Calculated properties

At the M11 level, MgS2SeZn2 in Imm2, No. 44 (same cell size and shape as CdZn2S2Se) shows a calculated band gap of 7.87 eV.
According to r2SCAN+D3(BJ)-ATM, Sr4Au2AsP in P2/m (remark: doubtful) has a hole mass (harmonic mean over directions) of 0.729 m_e.
According to PET-OMAD-S (machine-learned potential), Sr2PtZn in R3m (remark: without LO-TO splitting) has a highest zone-center phonon of 196 cm⁻¹.
According to MACE-MPA-0 (machine-learned potential), C4SiTaTi2 in P3m1, No. 156 has a bulk modulus of 165 GPa.
At the SevenNet-0 (machine-learned potential) level, F6LaRb3 in C2/m, No. 12 shows a formation energy of -3.28 eV per atom.
According to r²SCAN, BaSrZn in P4/mmm, No. 123 has a volume of 40.6 Å³ per atom.
At the r2SCAN-L level, HfIrYZn in F-43m, No. 216 shows a volume of 19.3 Å³ per atom.
According to PET-MAD-S 1.6 (machine-learned potential), Hg2SSeSnTe in P21, No. 4 has a lowest optical phonon at the zone centre (negative if imaginary) of 25.51 cm⁻¹.
According to HISS, GaHfIn2 in I-4m2, No. 119 has a lowest optical phonon at the zone centre (negative if imaginary) of 60.23 cm⁻¹.
At the PET-OMAD-S (machine-learned potential) level, SrMgAg2Ga2 in P-3m1 shows a volume of 21.3 Å³ per atom.
At the GGA-PBEsol level, Al3Nb in R-3m, No. 166 shows a bulk modulus of 130 GPa.
According to GGA-PBEsol, BiO2Y2 in I4/mmm, No. 139 has a density of states within about 0.2 eV of the Fermi level of 0.118 states/eV per atom.
At the GW (G0W0 from r2SCAN) level, K2La2SSe3 in P3m1 shows a calculated band gap of 3.57 eV.
As measured, CoPt3 (Pm-3m) has a volume of 14.06 Å³/atom (diffraction). At the DFT-LDA level, CoPt3 in Pm-3m, No. 221 shows a volume of 13.8 Å³ per atom.
At the GGA-PBEsol level, AlCaPd2 in Pmmn, No. 59 shows a bulk modulus of 60 GPa.
According to M08-HX, CdHgS3Zn in P3m1, No. 156 has a calculated smallest direct gap of 3.835 eV.